Tl2MnSnTe4 (I-42m), +1% biaxial strain in the (001) plane by PBEsol+DMFT -> maximum long-time d-shell magnetic moment in the paramagnetic phase 4.799 μ_B, largest instantaneous d-shell magnetic moment 4.821 μ_B
InMnGaF6 (P312) by DFT-LDA -> polycrystalline shear modulus in the Voigt-Reuss-Hill approximation 11.87 GPa, E_Hill 32.74 GPa, elastic tensor component C11 88.79 GPa, elastic tensor component C12 63.53 GPa, elastic tensor component C13 33.40 GPa, elastic tensor component C33 37.43 GPa
BaAuCu2 (R-3m) by GGA-PBEsol -> elastic tensor component C13 23.52 GPa, elastic tensor component C33 80.83 GPa, elastic tensor component C44 9.27 GPa, VRH Poisson's ratio 0.371, polycrystalline P-wave velocity 3.130 km s⁻¹, isotropic aggregate VS 1.416 km s⁻¹
Ca2AgAuAs2 (P-6m2) by r2SCAN-L -> density of states N(E) averaged over approximately EF ± 0.2 eV 0.024 states/eV per atom
Cr3Re4 (I4/mmm), +1.5% shear strain between [100] and [001] by MGGAC -> density of states N(E) averaged over approximately EF ± 0.2 eV 0.911 states/eV per atom
Cd4Hg2SeTe5 (Cm) by Stillinger-Weber (force field) -> polycrystalline shear modulus in the Voigt-Reuss-Hill approximation 19.10 GPa, E_Hill 50.07 GPa, VRH Poisson's ratio 0.311, polycrystalline P-wave velocity 3.244 km s⁻¹, isotropic aggregate VS 1.699 km s⁻¹, θD^el 176.8 K
Hf2SnV2Te10 (P-3m1) by r2SCAN+rVV10 -> theoretical density 7.012 g/cc, average nearest-neighbor distance 2.831 Å, lattice constant a 3.922 Å, lattice parameter c 32.94 Å, ⟨dNN⟩ (Te site, 3-fold coordination) 2.832 Å
MnCr6Al6 (Immm), on the lattice of MnCr6Ga6 by LDA (VWN) (remark: doubtful) -> magnetic moment 0.27 μB per atom
MgPb2ZnTe4 (R3m) by r²SCAN -> calculated VBM–CBM gap 0.33 eV
In7P4As3 (R3m), R3m order with 43% unlike pairs by revPBE0 -> calculated VBM–CBM gap 1.53 eV
BaCr2O5 (Pmmn), +1.5% uniaxial strain along [001] by DFT-LDA -> largest single-site spin moment (m_max) 1.715 μ_B
PbSnSe2 (Amm2) by DFT-LDA (remark: doubtful: the gap is so narrow that the bands may be inverted) -> electron band mass 0.17 m_e
orthorhombic tridymite (SiO2) (C2221) by GLLB-SC (remark: doubtful) -> orientationally averaged effective hole mass (harmonic average) 2.340 m_e
TiW7 (P4/mmm) by BEEF-vdW -> V/N 16.1 Å3/atom
AgSbTe2 (Cmmm) by DFT-LDA (remark: doubtful: it includes the strain energy of another functional's geometry) -> ΔHf 0.01 eV atom⁻¹ [experiment: AgSbTe2 (Fm-3m): formation enthalpy -44.5 kJ/mol (298 K, EMF)]
Y5SeP4 (R-3m) by PET-MAD-S 1.6 (machine-learned potential) -> ΔHf -1.96 eV atom⁻¹
Cr3Pt7 (C2/m) by HSE -> calculated VBM–CBM gap 0.00 eV
NaScAg2Cl6 (R3) by optPBE-vdW (remark: doubtful) -> elastic tensor component C13 20.09 GPa, elastic tensor component C33 29.37 GPa, elastic tensor component C44 10.84 GPa, VRH Poisson's ratio 0.344, polycrystalline P-wave velocity 3.506 km s⁻¹, isotropic aggregate VS 1.708 km s⁻¹
Sr5B3O9F (Cm) by SevenNet-l3i5+D3(BJ) (machine-learned potential) -> V/N 14.8 Å3/atom [experiment: Sr5B3O9F (Pnma): volume 13.86 Å³/atom (diffraction)]
Y3AlO6 (R3), at 12 GPa by r²SCAN -> electron band mass 0.75 m_e
Zr4Ir4FeCoNi2Al4 (I-42m), +1.5% biaxial strain in the (001) plane by SevenNet-l3i5 (machine-learned potential) -> V/N 15.3 Å3/atom
elpasolite Cs2NaYBr6 (Fm-3m), +0.8% biaxial strain in the (001) plane by PET-OMat-S (machine-learned potential) -> V/N 38.5 Å3/atom [experiment: unstrained Cs2NaYBr6 (Fm-3m): volume 36.12 Å³/atom (diffraction)]
Cu2Al3 (P-3m1) by MN15-L -> density of states N(E) averaged over approximately EF ± 0.2 eV 0.212 states/eV per atom
mu-Mo6Co7 by GGA-PBEsol -> magnetic moment 0.14 μB per atom
CaS2 (C2/c) by DFT-LDA (remark: doubtful: it includes the strain energy of another functional's geometry) -> ΔHf -1.52 eV atom⁻¹
Ir4Rh4Zn4Al3Ga (P-42m) by HSE -> V/N 13.4 Å3/atom
Ag3P11 (Cm), +2% biaxial strain in the (100) plane, other dimensions held by GGA-PBEsol -> median energy of optical transitions 3.533 eV, energy relative to the unstrained structure 6.603 meV atom⁻¹, direction-averaged in-plane stress σip (positive for tension) 2.635 GPa
YbCd2P2 (P-3m1) by mBEEF -> V/N 22.0 Å3/atom
Co3AsO8 (R-3m), at 20 GPa by DFT-LDA -> magnetic moment 0.16 μB per atom
LaHfNO2 (I212121), at 2.5 GPa by HSE06@PBE -> calculated smallest valence-to-conduction band gap at the same k-point 3.998 eV [experiment: LaHfNO2 (Pnma) at ambient pressure: band gap 3.35 eV]
VPd5Te (P4/mmm) by HSE -> largest single-site spin moment (m_max) 1.942 μ_B
CSe2 (P42/mnm) by DFT-LDA (remark: doubtful: it relaxed to a cell whose proportions differ from the given one's by over 8%) -> orientationally averaged effective hole mass (harmonic average) 1.107 m_e